Computed values

crystal, symmetry, system, observed, theory, remark, result
beta-Si3N4, -, +1.6% uniaxial deformation along [0001], "unstrained Si3N4 (P63/m): volume 10.40 Å³/atom (295 K, diffraction)", GFN1-xTB (tight binding), -, average volume per atom 11.4 Å3/atom
Bi2O2Se, I4/mmm, -, "formation enthalpy -438 kJ/mol (give or take 0.035, at 298 K, from decomposition pressures)", PW91, doubtful: it includes the strain energy of another functional's geometry, ΔEf -1.01 eV/atom
strontium boride (SrB6), Pm-3m, -0.8% uniaxial deformation along [110], -, GGA-PBEsol, -, "strain energy per atom 0.479 meV atom⁻¹; σ (uniaxial, tension positive) -1.761 GPa"
LiIr intermetallic, P-6m2, +6.75% shear deformation between [0001] and [11-20], -, GGA-PBEsol, doubtful, average band velocity magnitude at EF 4.974 10⁵ m/s
corundum-type In2O3, R-3c, -, "In2O3 (cubic bixbyite, Ia-3): band gap 2.7 eV (single crystal, photoemission)", HSE06@PBE, -, calculated direct band gap 2.640 eV
Hf4CoIr3Sb4, P-43m, -, -, mBJ, -, calculated band gap 1.26 eV
TiCo2Al intermetallic, P4/mmm, -, "TiCo2Al (Fm-3m): saturation moment per atom 0.1875 μB (5 K, SQUID magnetometry)", r²SCAN, -, net magnetization 0.29 μ_B/atom
calcium dysprosium cobalt arsenide (CaDyCo3As4), I4/mmm, -, -, GGA-PBE, -, average volume per atom 17.0 Å3/atom
Zn3S2Se, I-4m2, -, -, WC, -, conduction-band effective mass 0.14 m_0
Mg2Zn2SSe3, Pm, -, -, r²SCAN, -, average distance from the Mg site to its 4 nearest neighbors 2.509 Å
IrRhPt6, P-6m2, -, -, r²SCAN, -, DOS within ~0.2 eV of EF 1.748 states/eV per atom
HfZrSnGeO8, Pm, -1% uniaxial deformation along [001], -, HSE06@PBE, -, calculated band gap 3.88 eV
CuIr2P2I2, F-43m, -, -, GGA-PBE, -, calculated band gap 0.00 eV
copper aluminum germanide (Cu6AlGe), Pmm2, -, -, vdW-DF-cx, -, DOS within ~0.2 eV of EF 0.278 states/eV per atom
HgCdSTe, P-4m2, -, -, Stillinger-Weber (force field), -, bulk modulus K 50 GPa
rock-salt NaBr, -, -, "volume 26.65 Å³/atom (305 K, diffraction)", r²SCAN, -, average volume per atom 26.4 Å3/atom